Simulation summary

With PBEsol, we obtain for a (11-20)-oriented NaBiSSe surface (R3m) (film 6.1 angstroms in thickness) a valence band maximum below the vacuum level of 4.67 eV.

Calculations on the (11-20) surface of Pb3SSeTe (P3m1) (4.3 Å film) with PBE yield a valence band maximum below the vacuum level of 4.79 eV.

With PBEsol, we obtain for a (100)-oriented Sc3In2N5 surface (C2/m) (film 18.6 angstroms in thickness) a valence band maximum below the vacuum level of 3.82 eV.

Calculations on a freestanding sheet of Ga2TeSe (R3m) (3L) with vdW-DF2 (remark: doubtful) yield a valence band maximum below the vacuum level of 4.38 eV.

With r2SCAN+D4, we obtain for a (10-10)-oriented wurtzite CdTe surface (P63mc) (film 16.2 angstroms in thickness) a valence band maximum below the vacuum level of 5.52 eV. Experimentally, CdTe (phase not stated) has an ionisation energy of 5.78 eV (p-type, quoted as hole affinity).

Calculations on a (100) slab of stishovite (SiO2) (P42/mnm) (film 10.6 angstroms in thickness) with optB88-vdW yield a valence band maximum below the vacuum level of 8.79 eV. Measurements on SiO2 (amorphous) find an ionisation energy of 9.4 eV.

With PBEsol, we obtain for the (110) surface of chalcopyrite CuInSe2 (I-42d) (4.1 Å film) a valence band maximum below the vacuum level of 5.32 eV. As measured, CuInSe2 (I-42d) has an ionisation energy of 5.65 eV (single crystal, (011) face, photoelectron spectroscopy).

Calculations on the (11-20) surface of Al2PAs (R3m) (9.9 Å film) with r2SCAN yield a valence band maximum below the vacuum level of 5.77 eV.